First-principles data

SnIn₂GeO₆ in R3, rhombohedral by PBE => volume 13.5 Å³ per atom
YScTa2O8 in P2 by PBEsol => volume 12.1 Å³ per atom
ordered Mg₀.₅Cd₀.₅ in Amm2, orthorhombic by PET-MAD-S 1.6 (machine-learned potential) => volume 20.9 Å³ per atom [measured: Mg0.5Cd0.5 (Pmma): volume 21.31 Å³/atom (diffraction)]
CoGa₃ in P4₂/mnm, tetragonal by PBE => volume 16.0 Å³ per atom [measured: volume 15.33 Å³/atom (diffraction)]
Hf₃SiO₈ in Immm, orthorhombic by MACE-MPA-0 (machine-learned potential) => volume 11.5 Å³ per atom
Sn₂GeSi₂₁ in Cm, monoclinic by PET-OMat-S (machine-learned potential) => volume 21.6 Å³ per atom
antifluorite Na₂S in Fm-3m, cubic by MACE-MPA-0+D3(BJ) (machine-learned potential) => volume 22.5 Å³ per atom [measured: volume 23.39 Å³/atom (diffraction)]
ordered ZnSe₀.₄Te₀.₆ in R3m, rhombohedral by PET-MAD-S 1.6+D3(BJ) (machine-learned potential) => volume 25.7 Å³ per atom
Si₂CGe in P3m1, trigonal by PBE => volume 16.1 Å³ per atom
stannite-type Cu₂ZnGeS₄ by PET-MAD-S 1.6 (machine-learned potential) => volume 18.6 Å³ per atom
ZnAlGaSe₄ in I-4, tetragonal by MACE-MPA-0 (machine-learned potential) => volume 25.2 Å³ per atom
Al₄In₂Ga₂Te₃Se₅ in Pm, monoclinic by PBE+D3(BJ) => volume 27.8 Å³ per atom
Nb₃VO₈ in Immm, orthorhombic by r2SCAN => volume 11.5 Å³ per atom
LaYO₃ in P2₁/m, monoclinic by PET-OMAD-S (machine-learned potential) (remark: doubtful: it relaxed to a cell whose proportions differ from the given one's by over 8%) => volume 14.7 Å³ per atom
In₂Ga₆P₆SbAs in P1, triclinic by MACE-MPA-0 (machine-learned potential) => volume 23.6 Å³ per atom
Pt₅CdAs in P4/mmm, tetragonal by PBE => volume 16.8 Å³ per atom
CoCu₃ in Cmcm, orthorhombic by MACE-MPA-0 (machine-learned potential) => volume 11.8 Å³ per atom
sulvanite-type Cu₃TaS₄ in P-43m, cubic by PBEsol => volume 20.2 Å³ per atom
anti-rutile Ti₂N by r2SCAN => volume 12.3 Å³ per atom [measured: volume 12.37 Å³/atom (diffraction)]
PdSi in P4/nmm, tetragonal by MACE-MPA-0 (machine-learned potential) => volume 14.1 Å³ per atom [measured: PdSi (Pnma): volume 14.65 Å³/atom (diffraction)]
KLiTa2O6 in R3 by SevenNet-0 (machine-learned potential) => volume 12.8 Å³ per atom
PdNi in C2/m, monoclinic by MACE-MPA-0 (machine-learned potential) => volume 13.3 Å³ per atom
GaF3 in R-3c by revPBE+D3(BJ) => volume 12.1 Å³ per atom [measured: volume 11.77 Å³/atom (293 K, diffraction)]
Ba₃Ta₂O₈ in R-3m, rhombohedral by SevenNet-l3i5+D3(BJ) (machine-learned potential) => volume 17.8 Å³ per atom